DFT results

CoLi2F4 (#65) was studied in DFT-PBE, where its density equals 3.20 g/cm³, its energy above competing phases equals 20 meV/atom and its cohesive energy equals 4.24 eV/atom. Within DFT-r2SCAN, CaFeCo2B2 (Cmmm) is found to have a formation energy of -0.17 eV per atom. ThNi2Si (Pmma) was studied in DFT-r2SCAN, where its density equals 9.37 g/cm³, its cohesive energy equals 5.62 eV/atom and its states at Fermi level equals 0.631 per eV per atom. LuK3TeO6 (#149) was studied in the learned potential PET-MAD, at its own relaxed structure and not DFT's, where its volume in a learned potential, at its own relaxed structure equals 15.94 Å³ per atom, its formation energy in a learned potential, at its own relaxed structures equals -1.965 eV per atom and its energy above rivals in a learned potential, at its own relaxed structures equals 143 meV per atom. Pt3LuCa6 (#186) was studied in DFT-PBE, where its formation energy equals -0.74 eV per atom. Hf2BiKO6 (#11) was studied in DFT-PBE, where its theoretical least direct gap equals 3.42 eV. Within DFT-HSE06, Hg2Cs3Cl7 (#38) is found to have a net magnetic moment of 0.00 μB per atom. PaRbS3 (#194) was studied in r2SCAN+rVV10, where its density equals 4.45 g/cm³ and its cohesive energy equals 5.15 eV/atom. Within r2SCAN+U+V, NaMnF3 (R3m) (element: Mn) is found to have a mean U by linear response in r2SCAN of 4.93 eV and a mean V to the ligands by linear response in r2SCAN of 0.88 eV. LiZn2AlS4 (Pmn21) was studied in G0W0@r2SCAN, where its theoretical excess of the least direct gap over the band gap by G0W0, before the exciton equals 0.00 eV. Within DFT-r2SCAN, RuReLa2Si2 (#115) is found to have a formation energy of -0.64 eV per atom. GaPH3Cl3 (#186) was studied in r2SCAN+D4, where its density equals 2.08 g/cm³ and its energy above competing phases equals -39 meV/atom. zavaritskite (bismuth oxyfluoride) was studied in DFT-HSE06, where its formation energy equals -1.76 eV per atom. Within DFT-r2SCAN, FeSb2 (iron diantimonide) (#58) is found to have a volume of 21.1 Å³ per atom. When it is measured, the volume is 20.32 Å³/atom (diffraction). Within r2SCAN+rVV10, RbRh(SO4)2 (C2/m) is found to have a bulk modulus of 44 GPa. PdSr7 (#87) was studied in DFT-r2SCAN, where its formation energy equals -0.13 eV per atom. Within DFT-HSE06, ordered Cs1.5Li1.5As (#166) is found to have a theoretical least direct gap of 2.08 eV. Within DFT-r2SCAN, KBaPaO4 (P4/mmm) is found to have a net magnetic moment of 0.00 μB per atom. LaHgCd (P63/mmc) was studied in r2SCAN+rVV10, where its bulk modulus equals 56 GPa. Within DFT-HSE06, Tl2Au4S3 (Pmmn) is found to have a volume of 25.7 Å³ per atom. Experimentally, it has a volume of 23.30 Å³/atom (diffraction). SnTl2Li2Te4 (#42) was studied in r2SCAN+rVV10, where its net magnetic moment equals 0.00 μB per atom. Mn3K2S4 (#49) was studied in r2SCAN+rVV10 (remark: the magnetic order is undecided), where its largest atomic moment equals 3.87 μB, its magnetisation equals 0.02 T, its size of the spin polarisation at Fermi level equals 26 % and its lead of parallel spins over the best other order equals -277 meV per magnetic atom. Within DFT-r2SCAN, Pb3AgZr5 (#193) is found to have a volume of 22.4 Å³ per atom. Within HSEsol, SnKP (#156) is found to have a theoretical least direct gap of 1.56 eV, a density of 3.62 g/cm³ and an energy above competing phases of 13 meV/atom. Within DFT-PBE, GaCoZr (#62) is found to have a shear modulus of 38.1 GPa and a Young's modulus of 105 GPa. Cu2CsI2Br (#63) was studied in DFT-r2SCAN, where its formation energy equals -0.79 eV per atom. Mn2GeIrO6 (#146) was studied in r2SCAN+U, where its formation energy equals -1.67 eV per atom. BaZnO2 (P3121) was studied in DFT-HSE06, where its theoretical least direct gap equals 3.99 eV, its density equals 5.79 g/cm³ and its energy above competing phases equals -16 meV/atom. Within DFT-r2SCAN, KSrRuO4 (Cmcm) is found to have a net magnetic moment of 0.00 μB per atom. Within DFT-PBE, YCdGe (P-62m) is found to have a density of 6.70 g/cm³, an energy above competing phases of 97 meV/atom, a cohesive energy of 3.41 eV/atom and a states at Fermi level of 0.75 per eV per atom. Within r2SCAN+U, NiB2O4 (nickel metaborate) (#15) is found to have a density of 4.46 g/cm³ and an energy above competing phases of -3 meV/atom. BeCl2 (beryllium chloride) (#217) was studied in r2SCAN0, where its theoretical band gap equals 9.22 eV.